DFT results

Calculations on W18O49 (space group P2/m) with r2SCAN yield a magnetic moment per atom of 0.00 μB per atom.
With AM05, we obtain for C40 NbSi2 (space group P6_222) a magnetic moment per atom of 0.00 μB per atom.
With vdW-DF2, we obtain for HfAu2 (space group I4/mmm) a magnetic moment per atom of 0.00 μB per atom.
Calculations on α-TiPt with MS2 yield a magnetic moment per atom of 0.00 μB per atom.
Calculations on ZrAu2 (space group I4/mmm) with rev-vdW-DF2 yield a magnetic moment per atom of 0.00 μB per atom.
Calculations on YCo3B2 (space group P6/mmm) with r2SCAN+D4 (remark: in its own antiferromagnetic order) yield a magnetic moment per atom of 0.00 μB per atom.
Calculations on Ni2NbAl (space group Fm-3m) with optB88-vdW yield a magnetic moment per atom of 0.00 μB per atom.
Calculations on hexagonal FeGe with revPBE+D3 (remark: in its own antiferromagnetic order) yield a magnetic moment per atom of 0.00 μB per atom. Experimentally, FeGe (B20, P213) has a saturation moment per atom of 0.5 μB (bulk, field-saturated helimagnet).
With HSE06, we obtain for CuCd(SeO3)2 (space group P21/c) (remark: in its own antiferromagnetic order) a magnetic moment per atom of 0.00 μB per atom.
Calculations on MnGeP2 (space group I-42d) with r2SCAN+D4 (remark: in its own antiferromagnetic order) yield a magnetic moment per atom of 0.00 μB per atom.
With PBE+D3, we obtain for LaNi12B6 (space group Cmc2_1) a magnetic moment per atom of 0.00 μB per atom.
With AM05, we obtain for skutterudite CeRu4P12 a magnetic moment per atom of 0.00 μB per atom.
Calculations on 1T-VSe2 with HSE06 (remark: in its own antiferromagnetic order) yield a magnetic moment per atom of 0.00 μB per atom.
With PBE+D3, we obtain for brownmillerite-type Ca2Fe2O5 (remark: in its own antiferromagnetic order) a magnetic moment per atom of 0.00 μB per atom.
With LAK, we obtain for Ti5Ge3 (space group P6_3/mcm) a magnetic moment per atom of 0.00 μB per atom.
Calculations on LuNi2B2C (space group I4/mmm) with PBE+D3 yield a magnetic moment per atom of 0.00 μB per atom.
With B3LYP, we obtain for LiYbW2O8 (space group P2/c) a magnetic moment per atom of 0.08 μB per atom.
Calculations on γ′-Ni3Al (space group Pm-3m) with revPBE+D3 yield a magnetic moment per atom of 0.18 μB per atom. Experiment gives Ni3Al (Pm-3m) a saturation moment per atom of 0.0575 μB (L12).
With rVV10, we obtain for face-centered cubic Pd a magnetic moment per atom of 0.37 μB per atom.
With HSE06, we obtain for orthorhombic CrB (remark: in its own antiferromagnetic order) a magnetic moment per atom of 0.00 μB per atom.
With PBE0, we obtain for TiBe12 (space group I4/mmm) a magnetic moment per atom of 0.00 μB per atom.
With MS2, we obtain for B20 CoSi (space group P2_13) a magnetic moment per atom of 0.00 μB per atom.
With PBE+D3, we obtain for CoGa2O4 (space group Imma) (remark: D3 may have made this false; in its own antiferromagnetic order) a magnetic moment per atom of 0.00 μB per atom.
Calculations on Fe2Ge3 (space group P-4c2) with BLYP yield a magnetic moment per atom of 0.00 μB per atom.
Calculations on EuCdGeS4 (space group Ama2) with r2SCAN (remark: in its own antiferromagnetic order) yield a magnetic moment per atom of 0.00 μB per atom.
With HSE06, we obtain for orthoferrite YFeO3 (remark: in its own antiferromagnetic order) a magnetic moment per atom of 0.00 μB per atom.
Calculations on hexagonal Sc3In (space group P6_3/mmc) with BLYP yield a magnetic moment per atom of 0.30 μB per atom. In experiments on it, the saturation moment per atom is 0.045 μB (hexagonal).
With r2SCAN0, we obtain for gupeiite (Fe3Si) (remark: in its own antiferromagnetic order) a magnetic moment per atom of 0.00 μB per atom. Experimentally, it has a saturation moment per atom of 1.2 μB (saturation magnetization).
Calculations on Ba3NiTa2O9 (space group P-3m1) with PBE+U (remark: in its own antiferromagnetic order) yield a magnetic moment per atom of 0.00 μB per atom.
Calculations on monoclinic CuF2 with LDA (remark: in its own antiferromagnetic order) yield a magnetic moment per atom of 0.00 μB per atom.
With B3LYP, we obtain for ureyite (NaCrSi2O6) a magnetic moment per atom of 0.30 μB per atom.
With r2SCAN+D3, we obtain for BiCu3O2(SeO3)2Cl francisite a magnetic moment per atom of 0.20 μB per atom.